Cu3Au3As2 [Fmmm]
functional: GGA-PBEsol
formation energy: 0.55 eV/atom

Cs2AgI [R3m]
functional: HSE
computed smallest direct gap: 2.293 eV

ReCaF6 [No. 148], (11-20) in-plane biaxial strain of +1%
functional: GGA-PBEsol
net magnetic moment: 0.38 μB/atom

Pd2RaBa3O6 [No. 5]
functional: DFT-LDA
remark: doubtful: it includes the strain energy of another functional's geometry
formation energy: -2.29 eV/atom

LaCr2Si2C [P4/mmm], +0.5% uniaxial strain along [001]
functional: SevenNet-0 (machine-learned potential)
lowest optical phonon at the zone centre (negative if imaginary): 101.6 cm⁻¹

MoSi2-type PdTi2 [No. 139]
functional: GGA-PBEsol
volume: 15.5 Å³/atom
lab value: volume 16.00 Å³/atom (diffraction)

Sc2AlN3 [P-3m1]
functional: WC
computed band gap: 0.32 eV

VK2Br3F [No. 71], using the K2VCl3F cell parameters
functional: HSE
largest spin moment on one atom: 2.381 μB

GaAsS4 [I-4], at 4.5 GPa
functional: r²SCAN
change in volume: -13.85 %

AuPd3 [No. 139], pressure: 8 GPa
functional: HISS
remark: doubtful: it relaxed to a cell whose proportions differ from the given one's by over 8%
lowest optical phonon at the zone centre (negative if imaginary): 130.4 cm⁻¹

Pd4AlGa3 [Im-3m]
functional: HSE
formation energy: -0.81 eV/atom

Zn3Pb2S2Se3 [No. 160]
functional: GGA-PBEsol
mean electron effective mass: 0.54 m_e